When orthorhombic BaCl2 (Pnma, orthorhombic) is calculated with GGA-PBEsol, the volume per atom is 28.4 Å^3/atom. Measurements on it find a volume of 29.24 Å³/atom (diffraction). When CdCl2-type I2Ni (R-3m, rhombohedral) is calculated with PBE+D3(BJ) (remark: not the ground state), the volume per atom is 28.4 Å^3/atom. When SiGe7 (P-43m) is calculated with r²SCAN, the volume per atom is 22.4 Å^3/atom. When Mo3N2Ti (Imm2, orthorhombic) is calculated with SevenNet-0 (machine-learned potential), the volume per atom is 12.4 Å^3/atom. We ran SevenNet-l3i5 (machine-learned potential) on geikielite (MgO3Ti) (R-3, rhombohedral) and found that its volume per atom is 10.5 Å^3/atom. When it is measured, the volume is 10.25 Å³/atom (diffraction). We ran GGA-PBEsol on AlAs2In2Sb (P3m1, trigonal) and found that its volume per atom is 28.4 Å^3/atom. When Al (R-3m, rhombohedral) is calculated with r²SCAN, the volume per atom is 23.3 Å^3/atom. Experiment gives Al (Fm-3m) a volume of 16.60 Å³/atom (diffraction). When AlCu (P4/mmm) is calculated with PET-OMat-S (machine-learned potential), the volume per atom is 13.3 Å^3/atom. As measured, AlCu (C2/m) has a volume of 14.03 Å³/atom (diffraction). When Ni3ZnPt2 (C2/m) is calculated with GGA-PBE, the volume per atom is 13.0 Å^3/atom. When CGeSi2 (P-4m2, tetragonal) is calculated with AM05, the volume per atom is 14.8 Å^3/atom. We ran GGA-PBE on As2BeGe (R3m, rhombohedral) and found that its volume per atom is 20.4 Å^3/atom. We ran EAM (force field) on Mo2Ta2W (Fmmm, orthorhombic) and found that its volume per atom is 16.6 Å^3/atom. We ran r2SCAN+D3(BJ) on GaIn2N4Y (Cm, monoclinic) and found that its volume per atom is 15.0 Å^3/atom. When AlBGaIn2Sb5 (C2, monoclinic) is calculated with GGA-PBEsol, the volume per atom is 28.5 Å^3/atom. We ran r²SCAN on OS3Zr2 (Pmc2_1, orthorhombic) and found that its volume per atom is 16.0 Å^3/atom. When As3Ga6P2Sb (Cm, monoclinic) is calculated with PET-MAD-S 1.6 (machine-learned potential), the volume per atom is 22.9 Å^3/atom. We ran PET-OMAD-S (machine-learned potential) on Mg2TeS (P4/mmm) and found that its volume per atom is 21.8 Å^3/atom. We ran PET-MAD-S 1.6+D3(BJ) (machine-learned potential) on AgBr4Cu3 (P-43m, cubic) and found that its volume per atom is 23.8 Å^3/atom. We ran PET-OMat-S (machine-learned potential) on HfN (P6_3mc, hexagonal) and found that its volume per atom is 14.8 Å^3/atom. In experiments on HfN (Fm-3m), the volume is 11.53 Å³/atom (diffraction). We ran PET-MAD-S 1.6 (machine-learned potential) on Ge2TiV (Imm2, orthorhombic) (remark: doubtful: it relaxed to a cell whose proportions differ from the given one's by over 8%) and found that its volume per atom is 15.3 Å^3/atom. When NiNbO4 (P2/c) is calculated with MACE-MPA-0 (machine-learned potential), the volume per atom is 11.1 Å^3/atom. We ran GGA-PBEsol on BaBi4Hg2Sr3 (Cm, monoclinic) and found that its volume per atom is 35.7 Å^3/atom. When SnPb2SiO8 (P2) is calculated with GGA-PBE, the volume per atom is 12.4 Å^3/atom. We ran GGA-PBE on ordered Hf0.25Zr0.75C (Cmmm, orthorhombic) and found that its volume per atom is 12.9 Å^3/atom.